| Crystal | Symmetry | Case | Functional | Remark | EA [eV] | experiment |
|---|---|---|---|---|---|---|
| SnSi2Ge3 (010) surface | Cm, monoclinic | 6.1 Å film with H-terminated surfaces | GGA-PBEsol | - | 3.31 | - |
| In3AsSb2 (100) surface | Imm2, orthorhombic | d_slab = 9.2 Å | GGA-PBE | - | 3.95 | - |
| Bi2Se3 (bismuth selenide) | - | neutral Se vacancy defect (Vac_Se) (3-fold site) in a sheet, cell size N_atoms = 35 | HSEsol | doubtful | 4.94 | - |
| GaIn2SbAs2 (11-20) surface | P3m1, trigonal | d_slab = 6.6 Å | LDA | - | 4.70 | - |
| ordered Mg0.5Cd0.5S (11-20) surface | P3m1, trigonal | d_slab = 6.1 Å | LDA | - | 3.92 | - |
| rock-salt barium sulfide (001) surface | Fm-3m, cubic | d_slab = 16.1 Å | r²SCAN | - | 1.95 | BaS (cubic, Fm-3m): electron affinity = 0.84 eV (800 K) |
| BiSb3S3Te3 | - | sheet | HSE | doubtful | 4.57 | - |
| zinc-blende gallium phosphide (110) surface | F-43m, cubic | d_slab = 5.8 Å | GGA-PBE | - | 4.91 | electron affinity = 3.74 eV ((110) face, photoemission ionisation energy less the band gap) |
| BiSbSTe2 (010) surface | Cm, monoclinic | d_slab = 8.4 Å | HSE06+D3(BJ) | - | 4.00 | - |
| TiSe2 (titanium diselenide) | - | ultrathin sheet | HSE | - | 5.30 | - |
| ZrO2 (zirconia) | Pca21, orthorhombic | (100)-oriented surface, d_slab = 10.5 Å | r²SCAN | - | 3.59 | ZrO2 (phase not stated): electron affinity = 2.5 eV |
| beta-Si3N4 | P63/m | (0001) surface, 4.4 Å film | LDA | - | 4.86 | Si3N4 (amorphous): electron affinity = 2 eV |
| YTaO4 (yttrium tantalate) | P2/c, monoclinic | (010)-oriented surface, d_slab = 5.4 Å | PBE0@PBE | - | 1.78 | - |
| ordered ZnS0.5Se0.5 (11-20) surface | R3m, rhombohedral | d_slab = 3.9 Å | r2SCAN+rVV10 | - | 3.07 | - |
| GaInAlN3 | C2/m | (100) surface, 15.0 Å film | LDA | - | 6.81 | - |
| ordered Bi2S0.5Se1.5Te | C2/m, monoclinic | ultrathin sheet, 1 monolayer | PBE+D4 | - | 4.54 | - |
| CdO (cadmium oxide) | - | (110)-oriented film, slab thickness of about 14 Å | SCAN | - | 5.46 | - |
| WMoS2Se2 | Pm | sheet, 1 layer | r²SCAN | doubtful | 4.28 | - |
| CdS | P63mc | (10-10) surface, 3.6 Å film | GGA-PBE | - | 3.95 | CdS (wurtzite, P63mc): electron affinity = 4.73 eV |
| Hf2N2O (001) surface | C2/c, monoclinic | d_slab = 7.2 Å | r²SCAN | - | 3.87 | - |
| hexagonal zinc sulfide (10-10) surface | - | d_slab = 13.1 Å | optB86b-vdW | - | 3.88 | ZnS (phase not stated): electron affinity = 3.9 eV (300 K) |
| Y2O3 (yttrium oxide) | Pccn, orthorhombic | (010)-oriented surface, d_slab = 18.2 Å | PBE0@PBE | - | 1.23 | Y2O3 (Ia-3): electron affinity = 1.84 eV |
| SnC (tin carbide) | Pnnm, orthorhombic | (001)-oriented surface, d_slab = 3.5 Å | GGA-PBEsol | - | 4.14 | - |
| 2H-tungsten ditelluride | - | ultrathin sheet, 3L | HSE06@PBE | - | 3.42 | - |
| 6H-cadmium iodide | P-3m1, trigonal | ultrathin sheet, 4L | GGA-PBEsol | - | 4.14 | - |
| Sn3PbO4 | Pmm2, orthorhombic | ultrathin sheet, 2L | LDA | doubtful | 4.23 | - |
| WMoTe4 | Pmmn | sheet, 1 layer | r2SCAN+rVV10 | - | 3.85 | - |
| GeSb2Se2Te2 | R3m | sheet, 2 layers | HSE | doubtful: the step to a band edge, which was taken from another method's bands, may not hold here | 4.69 | - |
| 3R-WS2 | R3m | sheet, 5 layers | rev-vdW-DF2 | doubtful | 4.14 | - |
| Zn2STe | R3m | (11-20) surface, 6.2 Å film | HSE06@PBE | - | 3.41 | - |
| Bi2Te2Se | - | neutral Te-on-Se antisite (Te_Se) in a sheet, with -1% equibiaxial in-plane strain applied to a 35-atom cell | GGA-PBEsol | - | 4.38 | - |
| ordered Hf0.5Ti0.5NiSn (110) surface | Pmn21, orthorhombic | d_slab = 3.8 Å | r²SCAN | - | 4.11 | - |